Computed values

compound, space group, case, expt., theory, remark, average volume per atom [Å³/atom]
C26H16O2, P21/c, at 0.5 GPa, "C26H16O2 (P21/c) at ambient pressure: volume = 10.26 Å³/atom (296 K, diffraction)", r2SCAN+D4, doubtful: the cell isn't fully relaxed, 9.2
TiGa2, "Cmmm, no. 65", -2.4% strain applied along the [010] axis, -, CHGNet 0.3.0 (machine-learned potential), -, 15.8
RuPt2Ni2Ga5, P4mm, -, -, GGA-PBEsol, -, 13.3
Cr4CP3, C2, at 4 GPa, -, r²SCAN, -, 10.6
ZrS3, "P21/m, no. 11", -1.5% strain applied along the [001] axis, -, r2SCAN+D3(BJ), -, 20.5
Zr3NiLiCuAl3, "P-62c, no. 190", at 6 GPa, -, GGA-PBEsol, -, 15.5
W3Si2, P4/mbm, -2% biaxial strain in the (001) plane, -, PET-OMat-S (machine-learned potential), -, 14.4
Pb2UP2O10, "C2/m, no. 12", -, Pb2UP2O10 (P-1): volume = 15.32 Å³/atom (diffraction), r²SCAN, -, 16.1
ordered In0.5Ga0.5P, "R3m, no. 160", "ordered, space group R3m, 25% unlike pairs", -, PET-MAD-S 1.6+D3(BJ) (machine-learned potential), -, 22.6
Ba5AuZn4, P4/mmm, +1.5% uniaxial strain along [100], -, HSE06, -, 34.8
ZrS5, "Cmcm, no. 63", -, -, rev-vdW-DF2, -, 22.1
Ca6Mg2CN, "P4/mmm, no. 123", at 2 GPa, -, GGA-PBEsol, -, 24.3
Fe2Si8As3P5, P1, P1 order with 47% unlike pairs, -, GGA-PBEsol, -, 16.3
HfZr3Si2Ge2, Pm, -, -, GGA-PBEsol, -, 17.7
Zn2Sb2O7, "C2/m, no. 12", +1.2% strain applied along the [001] axis, -, GGA-PBEsol, -, 14.5
CsKLaBiSe4, "P2/m, no. 10", -, -, GGA-PBEsol, -, 32.7
ZrSnPtS6, "P3m1, no. 156", -, -, r2SCAN+D3(BJ), -, 21.3
MgCd3SeTe3, P3m1, -3.6% biaxial strain in the (0001) plane, -, r²SCAN, -, 31.8
CuNCO, "R-3, no. 148", -, -, r2SCAN+D3(BJ), -, 12.3
Na2Ba2UO2S4, "P-1, no. 2", "(001) biaxial strain, ε = +4.5%", "unstrained Na2Ba2UO2S4 (P-1): volume = 22.92 Å³/atom (100 K, diffraction)", PET-OMat-S (machine-learned potential), -, 25.3
ZrMo3S5Te3, "P3m1, no. 156", -, -, r2SCAN+D3(BJ), -, 21.2
AcAgTeO6, P312, -, -, LAK, -, 15.4
YNbCN, P-6m2, -, -, vdW-DF3-opt2, -, 12.6
C6H10Cl4N4Pt, P-1, at 0.5 GPa, "C6H10Cl4N4Pt (P-1) at ambient pressure: volume = 12.15 Å³/atom (293 K, diffraction)", r2SCAN+rVV10, -, 11.8
Hf, "Im-3m, no. 229", -, Hf (P63/mmc): volume = 22.35 Å³/atom (diffraction), r²SCAN, -, 22.2
Ga3Se2S, "P3m1, no. 156", "(0001) biaxial strain, ε = -1.5%", -, HSE06+D3, -, 23.5
NaUO4, "R-3m, no. 166", "(0001) biaxial strain, ε = +1.2%", unstrained NaUO4 (R-3m): volume = 13.28 Å³/atom (diffraction), OFR2, -, 13.3
Sn3O4, P21/c, +0.75% uniaxial strain along [001], -, r2SCAN+rVV10, -, 16.2
ordered Mg0.25Zn0.75Se0.5Te0.5, "Cmmm, no. 65", -, -, MACE-MPA-0 (machine-learned potential), -, 22.3
Au2Cu3NiGa2, "Amm2, no. 38", -, -, r2SCAN+rVV10, -, 13.5
NbRu5Al4, P4/mmm, at 1.5 GPa, -, r²SCAN, -, 13.8
TaNb3Ru2Si4, Cm, -, -, r²SCAN, -, 15.0